[PBEsol+DMFT] Co4PdNi [P3m1]: calculated bandgap energy = 0.00 eV
[DFT-HSE06] vacancy-ordered double perovskite Rb2ZrCl6 [Fm-3m], (111) surface, 11.7 Å film: calculated bandgap energy = 5.08 eV
[DFT-PBEsol] monoclinic IrCs3F6 [C2/m]: calculated bandgap energy = 2.43 eV
[PBEsol+DMFT] NiSb2O6 [P42/mnm], (100) surface, 7.0 Å film: calculated bandgap energy = 2.27 eV; vs experimental value: NiSb2O6 (tetragonal trirutile, P42/mnm): band gap = 3.2 eV (powder, nanostructure, UV-vis absorption)
[DFT-PBEsol] Sc4SiPS2, (100)-oriented slab, thickness ~10 Å, Al replacing the outermost Sc atoms: calculated bandgap energy = 0.00 eV
[PBEsol+DMFT] K2VBr6, (111) film, about 12 Å thick (on the ordered crystal's own axes), with Rb for the outermost K: calculated bandgap energy = 0.00 eV
[DFT-HSE06] KAgF6 [R-3m]: calculated bandgap energy = 3.62 eV
[DFT-HSE06] tetragonal InKTe2 [I4/mcm], (100) slab, 8.6 Å thick: calculated bandgap energy = 2.41 eV
[DFT-HSE06] monoclinic SnNiAuIn [C2/m], (010) slab, 6.2 Å thick: calculated bandgap energy = 0.00 eV
[TM] monoclinic RhBiBr6 [C2], 2D slab, thickness of 2 layers: calculated bandgap energy = 1.60 eV
[DFT-HSE06] monoclinic Bi3TeSe3 [P21/m], (010) slab, 6.1 Å thick: calculated bandgap energy = 0.00 eV
[HSE03] monoclinic Pt2SnSTe4Se [Cm]: calculated bandgap energy = 0.00 eV
[PBEsol+DMFT] tetragonal PdNb [P4/mmm], (110) slab, 11.8 Å thick: calculated bandgap energy = 0.00 eV
[DFT-HSE06] monoclinic HfCu2Rb2Te4 [C2/m], (110) slab, 11.9 Å thick: calculated bandgap energy = 1.26 eV
[DFT-r2SCAN] rhombohedral AlAu2Ca [R-3m], (11-20) slab, 8.9 Å thick: calculated bandgap energy = 0.00 eV
[DFT (LDA)] orthorhombic ZnO (zinc monoxide) [Pnma], (100) slab, 14.2 Å thick: calculated bandgap energy = 0.97 eV; vs experimental value: bulk ZnO (P63mc): band gap = 3.2 eV (300 K)
[DFT-HSE06] orthorhombic GaSc3O [Cmcm]: calculated bandgap energy = 0.00 eV
[DFT-HSE06] cubic CoU [I213]: calculated bandgap energy = 0.16 eV
[HISS] tetragonal HfGeO4 (hafnium germanate) [P-421m], (100) slab, 6.9 Å thick: calculated bandgap energy = 5.96 eV
[PBEsol+DMFT] tetragonal FeBaSi3 [I4mm], (100) slab, 8.5 Å thick: calculated bandgap energy = 0.00 eV
[DFT (LDA)] tetragonal ZnCoRhTa [I-4m2], (100) slab, 8.0 Å thick: calculated bandgap energy = 0.00 eV
[HISS] orthorhombic RuMo2Nb3 [Cmmm], (010) slab, 6.7 Å thick: calculated bandgap energy = 0.00 eV
[PBEsol+DMFT] Heusler InPd2Dy (remark: 4f levels left out): calculated bandgap energy = 0.00 eV
[DFT-HSE06] orthorhombic InTlTe [Cmc21]: calculated bandgap energy = 0.00 eV